[r²SCAN0] gamma-indium monoselenide [R3m]: atomic volume = 30.4 A^3/atom
[B3LYP] PbCu2O2 [C2/c]: cell parameter a = 8.427 angstrom, length of lattice vector b = 8.757 angstrom, c lattice constant = 6.021 angstrom, angle between the a and c axes = 131.40 ° [expt.: a = 8.223, b = 8.289, c = 6.015 Å (diffraction, on the paper's own axes)]